Compound  Space group  System  measured  Functional  Remark  Result
GeSi₄C₄Sn  No. 156  (112̄0) plane strained biaxially by +0.8%  -  DFT (PBE)  -  volume per atom 14 Å³/atom
8H-ZnS  P63mc  -  ZnS (phase not stated): electron mass 0.28 m_e (300 K)  BLYP+D3  -  me* 0.17 m₀
CoPt₂PdSi₄  No. 6  -  -  DFT (PBE)  -  shortest Pt nearest-neighbour distance 2.411 Å; maximum first-shell bond length around platinum 2.941 Å
A15 V₃Ge  No. 223  -  a = 4.785 Å (diffraction)  r2SCAN meta-GGA  -  a-axis length 4.736 Å; ρ 7.051 g/cm³; average distance from each atom to its closest neighbor 2.438 Å
brunogeierite (GeFe₂O₄)  -  -  volume 10.63 Å³/atom (diffraction)  DFT (PBE)  -  volume per atom 11 Å³/atom
Mg₂Be₂TeSe₃  No. 160  -  -  DFT (PBE)  -  me* 0.19 m₀
phenacite-type germanium nitride  -  -  -  DFT (PBE)  -  softest optical mode frequency at q = 0 (negative if unstable) 105.2 cm-1; mean clamped-ion dielectric constant 5.255
Hg₂SnF₆  No. 162  -  -  r2SCAN meta-GGA  doubtful  mean clamped-ion dielectric constant 5.223; orientationally averaged refractive index in the long-wavelength limit 2.285
Cs₄LiFeBr₈  No. 123  (001) plane strained biaxially by +4.5%  -  DFT (PBE)  -  largest local spin magnetic moment μ_spin 2.654 μB
Cu₂InScO₄  No. 164  -  -  r2SCAN meta-GGA  doubtful  directionally averaged hole effective mass (harmonic mean) 2.322 m₀
C15 ScIr₂  -  (110) plane strained biaxially by +1.6%  -  MACE-MPA-0 (machine-learned potential)  -  strain energy per atom 8.359 meV atom⁻¹; avg. in-plane stress (+ = tension) 4.818 GPa
TaWMo₂Se₈  No. 25  (010) plane strained biaxially by +1.2%  -  GFN1-xTB (tight binding)  -  volume per atom 19 Å³/atom
Cd2BeSSe2  I-4m2  -  -  DFT (PBE)  -  me* 0.14 m₀
manganese diboride  No. 191  +6.75% [112̄0]/[0001] shear strain  unstrained MnB2 (P6/mmm): band gap 0 eV (a metal, no gap)  WC  not the ground state  computed VBM–CBM gap 0.0 eV
Ti3CN2  Cmcm  -  -  PET-OMat-S (machine-learned potential)  -  enthalpy of formation -1.5 eV atom⁻¹
Sr₂ZrHfO₆  No. 123  -  -  HSE06 hybrid DFT  -  computed VBM–CBM gap 5.0 eV
ScCoPd  No. 74  -  -  DFT (PBE)  -  total magnetic moment per atom 0.3 μ_B/atom
MoSeTe  -  2D sheet, in-plane uniaxial ε = -0.75%, ⊥ shortest lattice translation  -  DFT (PBE)  -  average distance from each atom to its closest neighbor 2.608 Å; distance between the outermost atomic planes 3.490 Å; shortest Mo nearest-neighbour distance 2.553 Å; maximum first-shell bond length around molybdenum 2.724 Å; resulting in-plane strain in the transverse direction 0.171 %
ZrMoN₂  No. 164  -  -  PET-MAD-S 1.6 (machine-learned potential)  -  Voigt–Reuss–Hill shear modulus 146.9 GPa; Young's modulus (Voigt–Reuss–Hill average) 371.2 GPa; c11 379.5 GPa; c12 130.4 GPa; c13 222.7 GPa; c33 531.3 GPa
γ-tungsten trioxide  -  (001) plane strained biaxially by -1%  -  CHGNet 0.3.0 (machine-learned potential)  doubtful  strain energy per atom 2.237 meV atom⁻¹; avg. in-plane stress (+ = tension) -3.099 GPa
Sn5MgO6  P4mm  -  -  PBE+D3(BJ)  -  directionally averaged hole effective mass (harmonic mean) 1.401 m₀
Cd₂SnGeO₆  No. 146  keeping the Zn₂SnGeO₆ lattice  -  HSE06@PBE  -  computed direct band gap 2.937 eV
3C-SiC  F-43m  -  band gap 2.4 eV (cubic 3C zincblende)  HSE06@PBE  -  computed VBM–CBM gap 2.3 eV
ordered GeSe₀.₇₅S₀.₂₅  No. 2  -  -  PET-MAD-S 1.6 (machine-learned potential)  doubtful: it includes the strain energy of another functional's geometry  enthalpy of formation -0.2 eV atom⁻¹
NbMoS₄  No. 187  -  -  PBE+D3(BJ)  -  softest optical mode frequency at q = 0 (negative if unstable) 29.44 cm-1
NbP  I41md  -  bulk modulus 207 GPa (synchrotron XRD in a diamond anvil cell)  DFT-LDA  -  bulk elastic modulus 211 GPa
Mg3P2  Pn-3m  -  volume 20.75 Å³/atom (diffraction)  r2SCAN meta-GGA  -  volume per atom 22 Å³/atom
Rb₂Li₃FeO₄  No. 72  -  -  PBE+U  -  volume per atom 14 Å³/atom
TiSn3S8  R-3m  -  -  DFT (PBE)  -  volume per atom 24 Å³/atom
HfGeSiO₆  No. 3  -  -  HSE06@PBE  -  computed direct band gap 6.248 eV
Nb₂WMoS₈  No. 8  (100) plane strained biaxially by -2.4%  -  PBE+D3(BJ)  -  a-axis length 11.95 Å; length of lattice vector b 3.154 Å; c 10.95 Å; ρ 5.875 g/cm³; average distance from each atom to its closest neighbor 2.404 Å; shortest Mo nearest-neighbour distance 2.397 Å
Hf3Nb2Al3  P63/mcm  -  -  DFT (PBEsol)  -  volume per atom 18 Å³/atom